Simulation summary

formula & symmetry & case & functional & remark & ionisation energy [eV] & expt. \\
\hline
tetragonal ZnSnSb$_2$ (zinc tin antimonide) & I$\bar{4}$2d, no. 122 & (110)-oriented surface, slab thickness = 8.9 Å & revPBE+D3(BJ) & - & 4.4 & - \\
Al5PAs3Sb & Imm2 & (010) surface, 6.1 Å film & HSEsol & doubtful: the cell's symmetry or starting geometry may have kept it from a lower structure & 5.4 & - \\
Si$_3$N$_4$ & - & (0001) slab, ~7 Å thick, outermost N replaced by Sb & DFT (LDA) & - & 5.4 & - \\
TiMoTe$_2$Se$_2$ & - & freestanding sheet & revPBE & - & 4.9 & - \\
TiO2(B) & C2/m & (100) surface, 5.9 Å film & DFT-PBEsol & - & 7.9 & TiO2 (anatase, I41/amd): ionisation energy = 7.3 eV (valence band maximum relative to vacuum) \\
orthorhombic Sc$_3$Al$_2$N$_5$ (scandium aluminum nitride) & Immm, no. 71 & (010)-oriented surface, slab thickness = 8.9 Å & DFT-PBE & - & 3.9 & - \\
InGaN2 & Pmn21 & (100) surface, 8.4 Å film & HSE06@PBE & - & 6.3 & - \\
orthorhombic Sr$_3$As$_4$ (strontium arsenide) & Fdd2, no. 43 & (010)-oriented surface, slab thickness = 4.4 Å & PBE+D3(BJ) & - & 3.4 & - \\
orthorhombic BaTa$_2$O$_6$ (barium tantalum oxide) & Pbam, no. 55 & (100)-oriented surface, slab thickness = 9.1 Å & DFT-PBE & - & 5.6 & - \\
AgBiS & Pnma & (010) surface, 6.6 Å film & DFT-HSE06 & - & 5.2 & - \\
orthorhombic Sb$_2$Se$_3$ & Pnma, no. 62 & freestanding sheet, N = 2 layers & HSE06@PBE & - & 5.3 & Sb2Se3 (orthorhombic, Pbnm setting, Pnma): ionisation energy = 5.13 eV ((100) face, XPS valence band edge and secondary electron cut-off) \\
rhombohedral TiSSe & R3m, no. 160 & freestanding sheet, N = 2 layers & DFT-r2SCAN & doubtful: the smearing may have much effect on the result & 6.5 & - \\
3C-GaP & - & (110)-oriented surface, slab thickness = 3.9 Å & DFT-PBEsol & - & 5.6 & ionisation energy = 6.01 eV ((110) face) \\
rhombohedral Hg$_2$STe & R3m, no. 160 & (11$\bar{2}$0)-oriented surface, slab thickness = 8.8 Å & DFT-PBEsol & - & 5.2 & - \\
HfSeTe & - & sheet & DFT-HSE06 & doubtful & 5.0 & - \\
tetragonal ZrGeO$_4$ & I4$_1$/a, no. 88 & (001)-oriented surface, slab thickness = 7.9 Å & DFT-PBEsol & - & 7.5 & - \\
orthorhombic CsI$_3$ (cesium iodide) & Pnma, no. 62 & (001)-oriented surface, slab thickness = 10.1 Å & PBE+D3(BJ) & - & 5.9 & - \\
orthorhombic CGeSi$_4$ & Imm2, no. 44 & (010)-oriented surface, slab thickness = 3.6 Å & DFT-PBEsol & - & 4.5 & - \\
orthorhombic SiO$_2$ & Pna2$_1$, no. 33 & (010)-oriented surface, slab thickness = 7.1 Å & DFT-PBEsol & - & 8.0 & SiO2 (amorphous): ionisation energy = 9.4 eV \\
rhombohedral Si$_2$GeSn & R3m, no. 160 & (11$\bar{2}$0)-oriented surface, 8.3 Å layer with hydrogen surface passivation & DFT-r2SCAN & - & 4.7 & - \\
sphalerite ZnTe & - & (110)-oriented surface, slab thickness = 6.4 Å & r2SCAN+D3(BJ) & - & 5.4 & ionisation energy = 5.75 eV ((110) face) \\
matlockite-type BaFI & - & (100)-oriented surface, slab thickness = 9.2 Å & DFT-PBE & - & 5.1 & - \\
orthorhombic SnSiO$_4$ & Cmmm, no. 65 & (010)-oriented surface, slab thickness = 12.9 Å & DFT-PBEsol & - & 7.3 & - \\
α-GeSe & Pnma & sheet, 3 layers & DFT-PBE & - & 4.5 & GeSe (orthorhombic (GeS-type, Pnma)): ionisation energy = 5.47 eV (photoemission) \\
trigonal Ge$_2$Sc$_2$Se$_5$ & P$\bar{3}$m1, no. 164 & freestanding sheet, N = 2 layers & r2SCAN+rVV10 & - & 6.0 & - \\
In$_3$GaSe$_4$ (indium gallium selenide) & - & freestanding sheet & r2SCAN+D4 & doubtful & 6.3 & - \\
matlockite-type BaFCl & P4/nmm & (100) surface, 8.7 Å film & PBE0@PBE & - & 7.7 & - \\
α-Sn & - & (111)-oriented surface, 7.6 Å layer with hydrogen surface passivation & DFT-PBEsol & - & 4.7 & - \\
trigonal GaAl$_2$As$_3$ (gallium aluminum arsenide) & P3m1, no. 156 & (11$\bar{2}$0)-oriented surface, slab thickness = 6.0 Å & PBE0@PBE & - & 6.0 & - \\
chalcopyrite Ga$_2$PAs & - & (110)-oriented surface, slab thickness = 9.8 Å & DFT-PBEsol & - & 5.1 & - \\
rhombohedral Y$_2$ClF & R3m, no. 160 & (11$\bar{2}$0)-oriented surface, slab thickness = 7.4 Å & DFT (LDA) & - & 2.5 & - \\
wurtzite SnC & P6$_3$mc, no. 186 & (11$\bar{2}$0)-oriented surface, 5.3 Å layer with hydrogen surface passivation & DFT-PBEsol & - & 5.0 & - \\